First-principles data

According to DFT (r2SCAN), ordered Na0.5Li0.5AlSe2 (C2221, #20) has a volume of 25.6 Å³ per atom.

According to DFT-PBE, CCr4N3 (Cmmm, #65) has a density of states within about 0.2 eV of the Fermi level of 0.750 states/eV per atom, a spin polarisation near the Fermi level of 40.17 % and a largest spin moment on one atom of 1.945 μB.

Measurements on LaB6 (Pm-3m) find a Poisson's ratio of 0.2 and a Debye temperature of 491 K (single crystal, overall value for both sublattices, single-crystal X-ray diffraction). According to DFT-PBE, lanthanum hexaboride (Pm-3m, #221) has a Poisson's ratio (Hill average) of 0.198, a longitudinal speed of sound in a polycrystal of 8.617 km/s, a transverse speed of sound in a polycrystal of 5.287 km/s and an elastic Debye temperature of 800.0 K.

At the DFT-PBEsol level, ordered Hf0.25Zr0.25Ti0.5S2 (Pm, #6) (-1.2% isotropic strain within the (001) plane) shows a hole mass (harmonic mean over directions) of 0.421 m_e, an energy relative to the unstrained cell of 2.363 meV/atom and a mean in-plane stress, positive in tension of -1.738 GPa.

In the lab, CdSnO3 (Pnma) shows an optical gap of 3.0 eV (at an unstated temperature). At the DFT (LDA) level, cadmium metastannate (C2/m, #12) shows a calculated smallest direct gap of 0.547 eV.

At the DFT-PBE level, NaLiNb2O6 (R3) (+0.5% biaxial strain in the (0001) plane) (remark: doubtful: the k-points may have missed a band edge, or a crossing of bands) shows an electron effective mass of 1.26 electron masses.

In experiments on unstrained ZnCr2S4 (Fd-3m), the saturation moment per atom is 0.8571 μB (single crystal, in a saturating field, 1.5 K, pulsed-field magnetisation). At the WC level, kalininite (zinc thiochromite) (-1% [001] uniaxial strain) shows a magnetic moment of 0.86 μB per atom.

Experiment gives FeSi (cubic FeSi (B20), P213) at ambient pressure a smallest direct gap of 0.07 eV (single crystal, 7 K, spectroscopic ellipsometry). At the GW (G0W0 from PBE) level, naquite (iron monosilicide) (at a pressure of 8 GPa) (remark: doubtful: the step to a band edge, which was taken from another method's bands, may not hold here) shows a calculated smallest direct gap of 0.203 eV.

At the DFT-PBE level, ordered In0.5Ga0.5P0.5Sb0.5 (P3m1, #156) (same cell size and shape as InGaAsSb) shows a bulk modulus of 38 GPa.

According to DFT (LDA), AlN3ScY (P3m1, #156) (-2.4% [1-100] uniaxial strain) has a lattice constant a of 3.107 Å, a lattice constant c of 7.683 Å, a density of 5.162 g/cm³, a mean distance to the nearest neighbour of 2.145 Å, a shortest distance from Y to its first shell of neighbours of 2.305 Å and a longest distance from Y to its first shell of neighbours of 2.329 Å.

At the MACE-MPA-0 (machine-learned potential) level, HfSnO4 (Pmmn) (at 8 GPa) shows a volume of 10.9 Å³ per atom.

In the lab, FeCO3 (R-3c) shows a volume of 9.76 Å³/atom (diffraction). At the DFT-PBEsol level, siderite (iron carbonate) (R-3c, #167) (remark: not the ground state) shows a volume of 9.4 Å³ per atom.

Experimentally, ZnF2 (P42/mnm) has a band gap of 7.0 eV. At the GW (G0W0 from PBE) level, tetragonal zinc fluoride shows a calculated smallest direct gap of 6.722 eV.

According to CHGNet 0.3.0 (machine-learned potential), ordered Si0.75Ge0.25O2 (R-3, #148) (+3% biaxial strain in (0001), no Poisson relaxation) has an energy relative to the unstrained cell of 24.25 meV/atom and a mean in-plane stress, positive in tension of 14.26 GPa.

At the PET-OMat-S (machine-learned potential) level, CuMn6Pt5 (Pmmm, #47) shows a shear modulus (Hill average) of 54.05 GPa and a Young's modulus (Hill average) of 143.2 GPa.

Experiment gives Cu2ZnSnSe4 (I-4) a = 5.69 Å (polycrystal, X-ray diffraction) and a density of 5.67 g/cm³. According to DFT-PBE, kesterite CZTSe has a lattice constant a of 5.769 Å, a lattice constant c of 11.53 Å, a density of 5.426 g/cm³, a mean distance to the nearest neighbour of 2.468 Å, a shortest distance from Cu to its first shell of neighbours of 2.436 Å and a longest distance from Cu to its first shell of neighbours of 2.442 Å.

At the DFT (LDA) level, SSnTe (P-3m1, #164) shows a density of states within about 0.2 eV of the Fermi level of 0.416 states/eV per atom.

According to MACE-MPA-0 (machine-learned potential), O6PbSnTi2 (P4/mmm, #123) has an elastic constant C44 of 87.91 GPa.

According to DFT-PBEsol, Cs2Pt3S2Se2 (Fmm2) (-1.5% uniaxial strain along [100]) (remark: without LO-TO splitting) has a highest zone-center phonon of 348 cm⁻¹.

At the rVV10 level, hexagonal close-packed aluminum (+0.5% isotropic strain within the (0001) plane) shows a density of states within about 0.2 eV of the Fermi level of 0.425 states/eV per atom, a mean Fermi velocity of 14.75 10⁵ m/s, an energy relative to the unstrained cell of 0.465 meV/atom and a mean in-plane stress, positive in tension of 0.870 GPa.

At the Stillinger-Weber (force field) level, CdHgSSe (P3m1) (+1.6% uniaxial strain along [0001], other dimensions held) shows a lowest optical phonon at the zone centre (negative if imaginary) of 64.34 cm⁻¹.

At the DFT-PBE level, CoGePtSi (Pm, #6) (+1.5% isotropic strain within the (001) plane) shows a volume of 14.6 Å³ per atom.

According to DFT-PBEsol, MoCu (P4/nmm) has a lowest optical phonon at the zone centre (negative if imaginary) of 74.38 cm⁻¹.

At the DFT-PBEsol level, BCoFe (Fmmm, #69) (-0.8% isotropic strain within the (100) plane) shows a longest distance from Co to its first shell of neighbours of 2.644 Å and a strain normal to the (100) plane of 0.733 %.

According to WC, ordered CuIn0.5Ga0.5O2 (P-3m1, #164) has an electron effective mass of 0.47 electron masses.

When unstrained GeTe (Fm-3m) is measured, the volume is 27.16 Å³/atom (diffraction). According to DFT-PBEsol, alpha-germanium telluride (-1.2% [0001] uniaxial strain) has a volume of 26.1 Å³ per atom.

At the DFT-PBEsol level, Ga2AlP3 (P3m1) (+2.4% biaxial strain in the (0001) plane) shows a volume of 21.0 Å³ per atom.

At the DFT-PBE level, ordered Si0.5Ge0.5 (R-3m, #166) shows a formation energy of 0.02 eV per atom.

According to DFT-PBEsol, CoO4Pt2Zn (P2/m, #10) (-3% isotropic strain within the (100) plane) has a density of states within about 0.2 eV of the Fermi level of 0.584 states/eV per atom, an energy relative to the unstrained cell of 26.02 meV/atom and a mean in-plane stress, positive in tension of -13.02 GPa.

According to SevenNet-l3i5+D3(BJ) (machine-learned potential), PtS4Sn (P2/m, #10) has a bulk modulus of 43 GPa.

According to r2SCAN+SOC, ordered BaZr0.5Ti0.5O3 (P4/mmm, #123) (+2.4% isotropic strain within the (001) plane) (remark: doubtful) has a hole mass (harmonic mean over directions) of 1.359 m_e.

At the DFT-PBE level, HfTiS4 (I-4m2) (+1.5% biaxial strain in the (100) plane) shows a volume of 22.8 Å³ per atom.